DFT results

SnSi3 (P2/m); PBE0; calculated band gap 1.24 eV
vacancy-ordered double perovskite SnRb2Br6 (Fm-3m, no. 225); DFT-r2SCAN; calculated band gap 1.68 eV
Nb2Pt (I4/mcm), +0.8% biaxial strain in the (001) plane; DFT-HSE06; calculated band gap 0.00 eV; vs lab value: unstrained Nb2Pt (P42/mnm): band gap = 0 eV (a metal, no gap)
CuCd2InSe4 (copper cadmium indium selenide) (Cm, no. 8); r²SCAN+rVV10; calculated band gap 0.00 eV; vs lab value: CuCd2InSe4 (alloy, F-43m): band gap = 1.05 eV
ordered NbAs0.125P0.875 (Cmm2, no. 35), -0.8% (010) biaxial strain; DFT-r2SCAN; calculated band gap 0.00 eV
PbZn3Se2Te2 (Cm); OFR2; calculated band gap 1.00 eV
V-Ni compound V5Ni (P-1, no. 2); DFT-PBEsol; calculated band gap 0.00 eV
ordered AuBr0.5I0.5 (P-42_1m, no. 113), pressure: 2 GPa; LDA (VWN); calculated band gap 1.23 eV
ZnMg3Se3Te (Pm, no. 6); HISS; calculated band gap 3.27 eV
CsRbCu4V2S8 (Pm); LC-ωPBE; calculated band gap 7.13 eV
In6NP2As3 (P3m1, no. 156), -1% (0001) biaxial strain; LC-ωPBE; calculated band gap 3.81 eV
Cs5HBr4 (C2/m, no. 12); DD-RSH-CAM+SOC; calculated band gap 5.94 eV
AlB2N3 (P3m1, no. 156), -1% (11-20) biaxial strain; TASK; calculated band gap 4.22 eV
Zr-W-Ti compound ZrWTi2 (Fm-3m, no. 225); rSCAN; calculated band gap 0.00 eV
AuAgCuNa3C6 (Cm, no. 8); GW (G0W0@PBE); calculated band gap 2.23 eV
CaPdTe (calcium palladium telluride) (I4_1md, no. 109), in the SrPdTe lattice; N12; calculated band gap 0.00 eV
MgSrS2O8 (R-3, no. 148), -1.5% (0001) biaxial strain; DFT-r2SCAN; calculated band gap 7.18 eV
GaAl2SbAs2 (P1, no. 1); DD-r²SCANH; calculated band gap 1.64 eV
cubic BaCl2 (Fm-3m); DFT-HSE06; calculated band gap 6.75 eV
CdCa2TeO6 (R3, no. 146); DFT-HSE06; calculated band gap 3.78 eV; vs lab value: CdCa2TeO6 (P21/c): band gap = 3.9 eV (powder, diffuse reflectance)
beta-TiAl2O5, +1.2% axial strain in the [010] direction; DFT-r2SCAN; calculated band gap 3.48 eV
SnZnCu2Se3Te (Cm, no. 8), (001) plane strained biaxially by +2.4%, remaining dimensions unchanged; HSEsol+SOC (remark: doubtful); calculated band gap 0.22 eV
MgHg3Te4 (P-43m); DFT-PBEsol; calculated band gap 0.00 eV
LiYTe2 (I41/amd); WC; calculated band gap 0.74 eV